DFT results

* Ru (ruthenium): rSCAN cell volume per atom 13.5 Å3/atom; vs experimental value: volume = 13.57 Å³/atom (diffraction)
* WMoSe4, sheet, +2.25% uniaxial strain along a shortest lattice vector: HSE06 hybrid DFT CBM depth below vacuum 3.63 eV